{"compound": "GeY3SbS7", "space_group": "P3m1", "method": "DFT (LDA)", "calculated electronic band gap [eV]": 1.02}
{"compound": "TaAlO4", "space_group": "No. 36", "system": "+1.5% biaxial strain in the (001) plane", "method": "DFT-PBEsol", "energy difference ΔE with respect to the unstrained lattice [meV/atom]": 4.975, "average in-plane stress (tensile positive) [GPa]": 4.675}
{"compound": "BaZnC2O6", "space_group": "R-3m", "method": "DFT-PBEsol", "formation energy per atom [eV/atom]": -1.90}
{"compound": "VTiSi4", "space_group": "No. 22", "method": "DFT-PBEsol", "N(E) within ~0.2 eV of EF [states/eV per atom]": 0.325}
{"compound": "gamma-Ca2SiO4", "space_group": "No. 62", "system": "-4.5% biaxial strain in the (001) plane", "method": "HSE06@PBE", "calculated electronic band gap [eV]": 6.20}
{"compound": "ZrGeO4", "space_group": "No. 65", "method": "DFT-PBEsol", "lowest optical-branch frequency at the BZ center (negative for an imaginary mode) [cm-1]": 122.7, "mean electronic dielectric constant ε∞": 4.934, "isotropically averaged refractive index n(λ → ∞)": 2.221}
{"compound": "Zn2Sr", "space_group": "No. 227", "method": "DFT-PBEsol", "D_calc [g cm⁻³]": 5.598, "mean nearest-neighbor separation [angstrom]": 3.003, "lattice parameter a [angstrom]": 8.032, "average distance from the Zn site to its 6 nearest neighbors [angstrom]": 2.840}
{"compound": "In3PAsSb", "space_group": "No. 44", "method": "DFT-r2SCAN", "volume [A^3/atom]": 29.6}
{"compound": "LuTe3", "system": "sheet", "method": "DFT-PBE", "remark": "doubtful", "N(E) within ~0.2 eV of EF [states/eV per atom]": 0.244}
{"compound": "SnCd3Br8", "space_group": "P-6m2", "method": "rev-vdW-DF2", "me* [m_e]": 0.36}
{"compound": "W6Nb", "space_group": "No. 12", "method": "LAK", "N(E) within ~0.2 eV of EF [states/eV per atom]": 0.332}
{"compound": "ordered WS1.5Se0.5", "space_group": "No. 164", "method": "DFT (LDA)", "calculated direct band gap [eV]": 1.663}
{"compound": "zinc-blende MgSe", "method": "MACE-MPA-0 (machine-learned potential)", "volume [A^3/atom]": 27.1}
{"compound": "ordered Hf0.25Ti0.75Si", "space_group": "No. 6", "system": "Pm order with 40% unlike pairs", "method": "PET-OMat-S (machine-learned potential)", "relative energy vs. the Pm ordering with 30% heteroatomic pairs [meV/atom]": 3.337}
{"compound": "NiNaKF4", "space_group": "No. 42", "system": "+1% biaxial strain in the (110) plane", "method": "DFT-r2SCAN", "maximum distance from K to its first-shell neighbors [angstrom]": 2.822, "relative change in the (110) interplanar spacing [%]": -0.839}
{"compound": "PtSSe", "space_group": "P-6m2", "method": "TPSS", "N(E) within ~0.2 eV of EF [states/eV per atom]": 0.566}
{"compound": "LiSbBr4", "space_group": "No. 166", "method": "PET-MAD-S 1.6+D3(BJ) (machine-learned potential)", "volume [A^3/atom]": 26.4}
{"compound": "cubic NbKO3", "system": "+2.4% uniaxial strain along [111]", "method": "GW (G0W0 from PBE)", "calculated electronic band gap [eV]": 2.28}
{"compound": "MoAs", "space_group": "No. 109", "method": "LDA (VWN)", "calculated electronic band gap [eV]": 0.00}
{"compound": "KSbSe2", "space_group": "No. 13", "experiment": "KSbSe2 (P-1): volume = 30.48 Å³/atom (diffraction)", "method": "DFT-PBE", "remark": "doubtful: this method may have relaxed the cell to another structure than the given one", "volume [A^3/atom]": 34.6}
{"compound": "CsCl-type CsI", "system": "-2.4% biaxial strain in the (110) plane", "experiment": "unstrained CsI (Pm-3m): static permittivity = 6.49", "method": "DFT-PBE", "total (electronic + ionic) dielectric constant": 8.4}
{"compound": "Ge2SiN4", "space_group": "I-42d", "system": "-3.6% biaxial strain in the (001) plane, other dimensions held", "method": "HSE06@PBE", "calculated electronic band gap [eV]": 4.74}
{"compound": "CoIrRuTa", "space_group": "No. 47", "method": "MACE-MPA-0 (machine-learned potential)", "lowest optical-branch frequency at the BZ center (negative for an imaginary mode) [cm-1]": 97.51}
{"compound": "CdAu3", "space_group": "No. 221", "system": "at 3 GPa", "method": "PET-OMAD-S (machine-learned potential)", "lowest optical-branch frequency at the BZ center (negative for an imaginary mode) [cm-1]": 79.03}